First-principles data

We ran PBEsol on CoPtNi2Si4 (Pm) (-1% uniaxial strain along [100]) (remark: doubtful) and found that its E_strain is 0.721 meV per atom.

We ran LDA on Al4In2As5Sb (#156) (+1% (0001) biaxial strain) and found that its computed lowest direct band-gap energy E_dir is 0.267 eV.

When AgI3 (R-3m) (at 4.5 GPa) is calculated with HSE06, the cell volume per atom is 34 Å³ per atom.

We ran WC on Cu3In2Bi (Amm2) and found that its D(E) averaged from about 0.2 eV below to about 0.2 eV above E_F is 0.349 states/eV per atom.

When TaHfSe4 (#164) is calculated with rVV10, the elastic stiffness c33 is 48.58 GPa, the elastic stiffness c44 is 13.48 GPa and the VRH Poisson's ratio is 0.236.

When GaMnGe (#129) (+2.4% (001) biaxial strain) is calculated with PBEsol+DMFT, the long-time d-shell moment in the paramagnet (maximum over sites) is 1.854 μB and the largest instantaneous d-shell magnetic moment is 2.555 μB.

We ran PBEsol on Cd4SSeTe2 (Amm2) and found that its computed band gap is 0.4 eV.

When NiPd5In4 (C2/m) is calculated with r2SCAN, the mean first-shell distance at the Pd site is 2.765 Å.

When auric chloride (#14) (at 8 GPa) is calculated with vdW-DF2, the cell volume per atom is 22 Å³ per atom. Experimentally, AuCl3 (P21/c) at ambient pressure has a volume of 26.81 Å³/atom (diffraction).

We ran r2SCAN on ordered CdS0.2Se0.2Te0.6 (#160) (R3m configuration, 7% heteroatomic pairs) and found that its crystal density is 5.501 g/cm³, its average nearest-neighbor distance is 2.710 Å, its cell parameter a is 4.485 Å and its unit-cell edge length c is 109.8 Å.

When Sn2ZnLu (#129) is calculated with MS-PBEl (remark: doubtful: it includes the strain energy of another functional's geometry), the E_form is -0.4 eV/atom.

We ran r2SCAN on InB3N3Sb (Cm) and found that its mean bond length between the B site and its 3 nearest neighbours is 1.462 Å.

When Ta2Bi2MnO9 (#36) is calculated with PBE+U, the cell volume per atom is 13 Å³ per atom.

When VFeP2O8F2 (#2) is calculated with WC, the E_form is -2.2 eV/atom.

We ran PBEsol on PdNiInSn (P4mm) and found that its cell volume per atom is 17 Å³ per atom.

When NiPd5 (#12) is calculated with PBEsol, the magnetic moment is 0.4 μB per atom.

When Zn4RhIrCa2 (#38) is calculated with vdW-DF3-opt2, the D(E) averaged from about 0.2 eV below to about 0.2 eV above E_F is 0.417 states/eV per atom.

When CH5NS2 (#7) (at 4 GPa) is calculated with HSE06+D3, the computed lowest direct band-gap energy E_dir is 2.312 eV.

When Pd5SrGe2 (#71) (at 9 GPa) is calculated with TASK, the D(E) averaged from about 0.2 eV below to about 0.2 eV above E_F is 0.353 states/eV per atom.

When KVSe2 (P63/mmc) is calculated with MACE-MPA-0 (machine-learned potential), the Voigt–Reuss–Hill shear modulus is 25.96 GPa, the Hill-averaged Young's modulus is 64.73 GPa, the elastic stiffness c11 is 72.56 GPa, the elastic stiffness c12 is 26.87 GPa, the elastic stiffness c13 is 20.77 GPa and the elastic stiffness c33 is 104.0 GPa.

When PtCo2Mo (#139) is calculated with TPSS, the computed band gap is 0.0 eV.

When Mg4Cd2S3Se3 (#156) is calculated with PBEsol, the elastic stiffness c13 is 37.63 GPa, the elastic stiffness c33 is 82.43 GPa, the elastic stiffness c44 is 13.93 GPa, the VRH Poisson's ratio is 0.362, the longitudinal sound speed in the polycrystalline material is 4.541 km/s and the shear sound speed (polycrystalline) is 2.109 km/s.

When ordered LaIn0.25Ga0.75O3 (#2) is calculated with PBEsol, the computed lowest direct band-gap energy E_dir is 3.491 eV.

When scheelite-type lutetium vanadate (#88) is calculated with PBEsol (remark: doubtful: the differences between the cells may be largely numerical noise or rounding), the m_e* is 2.07 m_e.